Ca15 Cr1 S16 (space group I4/mmm) / HSE / calculated energy gap: 2.4 eV
B1 Ga15 N16 (space group P3m1) / r2SCANh / magnetization M: 0.0 μ_B/atom
high-temperature monoclinic BiPO₄ / r2SCAN, with faces that PET-OMat relaxed and DFT didn't / formation energy ΔE_f of a 5 nm nanocrystal, based on slabs optimized with a machine-learning force field alone: -2.042 eV/atom
Rh1 Sn2 Sr1 (space group Cmcm), (010) face / r2SCAN+rVV10 / E_surf: 0.8 J m⁻²
Ca2 Ir2 Mg1 (space group Immm), (112) face / r²SCAN / E_surf: 1.0 J m⁻²
wurtzite AlN (space group P6₃mc) / r2SCAN, harmonic / min. optical phonon freq. at Γ (DFT-r2SCAN, neg. if imag.): 250 1/cm / r2SCAN frequency of the highest-lying Γ phonon before the LO-TO correction: 740 1/cm / lowest phonon frequency at cell-doubling wave vectors from r2SCAN (negative values denote imaginary modes): 181 1/cm / frequency of the most unstable phonon mode from r2SCAN (negative, or 0 if all modes are stable): 0 1/cm / highest r2SCAN phonon frequency: 924 1/cm / avg. phonon freq. (DFT, r2SCAN): 532 1/cm; vs experimental value: AlN (F-43m): highest zone-centre phonon = 646 cm⁻¹ (film, infrared spectroscopic ellipsometry)
MgCu26 (space group Fm-3m) / r²SCAN / modulus of rigidity (G): 60 GPa / Young's modulus (Y): 159 GPa
Mg26 O27 Zn1 (space group Fm3̄m), (100) face / r²SCAN / IP: 5.3 eV